crystal, space group, case, functional, remark, result, observed
Li2CuBi, "F-43m, no. 216", -, DFT (PBEsol), -, lowest optical phonon at the zone centre (negative if imaginary) 114.2 cm⁻¹, -
Ca3Al, "Pm-3m, no. 221", -, vdW-DF3-opt1, -, volume 30.3 Å³ per atom, -
AlB2-type ZrB2, -, -, BEEF-vdW, -, energy of formation -1.02 eV per atom, "formation enthalpy = -78 kcal/mol, or -1.13 eV/atom (hexagonal)"
Ta3W2Co, P4/mmm, -, SevenNet-l3i5 (machine-learned potential), -, lowest optical phonon at the zone centre (negative if imaginary) 57.33 cm⁻¹, -
β-MgAgSb, P4/nmm, -, PET-OMat-S (machine-learned potential), -, volume 22.5 Å³ per atom, MgAgSb (I-4c2): volume = 22.27 Å³/atom (diffraction)
NbRuCu2, "P4/mmm, no. 123", in the unit cell of NbRuIr2, HISS+SOC, -, density of states within about 0.2 eV of the Fermi level 0.437 states/eV per atom; mean Fermi velocity 4.979 10⁵ m/s, -
Ga4AlP2N2Sb, Imm2, -, DFT-LDA, doubtful: it includes the strain energy of another functional's geometry, energy of formation -0.37 eV per atom, -
CuAlSnSe4, I-4, "+2% biaxial strain in the (001) plane, other dimensions held", DD-RSH-CAM, -, theoretical band gap 2.23 eV, unstrained CuAlSnSe4 (tetragonal): band gap = 1.9 eV
ordered AlP0.8As0.2, "I-4m2, no. 119", -, PET-OMAD-S (machine-learned potential), without LO-TO splitting, top optical phonon 466 cm⁻¹, -
Ba3Cr2S6, "I4/mmm, no. 139", -, optPBE-vdW, -, net moment 0.55 μB per atom, -
beta-Cu2HgI4, "I-42m, no. 121", under uniaxial strain of +1.5% in the [001] direction, HSE06 hybrid DFT, -, theoretical band gap 1.92 eV, "Cu2HgI4 (I-42m): band gap = 1.96 eV (film, optical measurement)"
OsIr3, "Cmmm, no. 65", -, PET-MAD-S 1.6 (machine-learned potential), -, volume 14.2 Å³ per atom, -